Sr2TeBr2 (R-3m, no. 166), uniaxial [0001] strain of +0.75%; HSE06+D3; lattice constant a 4.643 Å; lattice constant c 30.43 Å; density 4.057 g/cm³; mean distance to the nearest neighbour 3.120 Å; shortest distance from Te to its first shell of neighbours 3.327 Å; longest distance from Te to its first shell of neighbours 3.327 Å
Ba2AuCu (R3m, no. 160), uniaxial [1-100] strain of +2.4%; DFT-r2SCAN; lattice constant a 4.689 Å; lattice constant c 24.80 Å; density 5.742 g/cm³; mean distance to the nearest neighbour 3.011 Å; shortest distance from Au to its first shell of neighbours 2.673 Å; longest distance from Au to its first shell of neighbours 2.710 Å
Sc2SiGeSe6 (R3); r2SCAN+D3(BJ); lattice constant a 6.525 Å; lattice constant c 19.92 Å; density 4.508 g/cm³; mean distance to the nearest neighbour 2.395 Å; shortest distance from Sc to its first shell of neighbours 2.721 Å; longest distance from Sc to its first shell of neighbours 2.760 Å
SrMgAgSn2 (F222); DFT-PBEsol; lattice constant a 6.485 Å; lattice constant b 6.498 Å; lattice constant c 12.22 Å; density 5.896 g/cm³; mean distance to the nearest neighbour 2.962 Å; mean distance from Ag to its 4 nearest neighbours 2.827 Å
B3N2P (I-4m2, no. 119), pressurized to 12 GPa; DFT-r2SCAN; lattice constant a 2.746 Å; lattice constant c 11.72 Å; density 3.435 g/cm³; mean distance to the nearest neighbour 1.653 Å; shortest distance from P to its first shell of neighbours 1.842 Å; longest distance from P to its first shell of neighbours 1.842 Å
rocksalt zinc(II) oxide (Fm-3m, no. 225); DFT-r2SCAN; lattice constant a 4.268 Å; density 6.955 g/cm³; mean distance to the nearest neighbour 2.134 Å; vs experimental value: a = 4.28 Å (powder, energy-dispersive synchrotron X-ray diffraction), density = 6.91 g/cm³ (rock salt)
silver iron sulfide (I-4, no. 82); DFT-HSE06; lattice constant a 5.701 Å; lattice constant c 10.55 Å; density 4.415 g/cm³; mean distance to the nearest neighbour 2.342 Å; vs experimental value: AgFeS2 (chalcopyrite, I-42d): density = 4.53 g/cm³
TiNiZnIn (F-43m); DFT-r2SCAN; lattice constant a 6.217 Å; density 7.926 g/cm³; mean distance to the nearest neighbour 2.692 Å
GaAl2Sb3 (I-4m2, no. 119), pressurized to 0.5 GPa; DFT-r2SCAN; lattice constant a 4.353 Å; lattice constant c 18.41 Å; density 4.654 g/cm³; mean distance to the nearest neighbour 2.661 Å; shortest distance from Sb to its first shell of neighbours 2.657 Å; longest distance from Sb to its first shell of neighbours 2.668 Å
CsAuCdSe2 (Cmme, no. 67), -1.5% (001) biaxial strain; DFT-r2SCAN; lattice constant a 6.677 Å; lattice constant b 14.19 Å; lattice constant c 6.542 Å; density 6.430 g/cm³; mean distance to the nearest neighbour 2.752 Å; shortest distance from Cd to its first shell of neighbours 2.698 Å
Fr2Na3Br5 (C2/m, no. 12); DFT-r2SCAN; lattice constant a 16.24 Å; lattice constant b 4.706 Å; lattice constant c 11.53 Å; density 4.189 g/cm³; mean distance to the nearest neighbour 3.068 Å; β of the conventional cell 124.7 °
K3Ag3P2 (R-3m, no. 166); DFT-r2SCAN; lattice constant a 5.930 Å; lattice constant c 20.80 Å; density 3.955 g/cm³; mean distance to the nearest neighbour 2.810 Å; mean distance from P to its 3 nearest neighbours 2.456 Å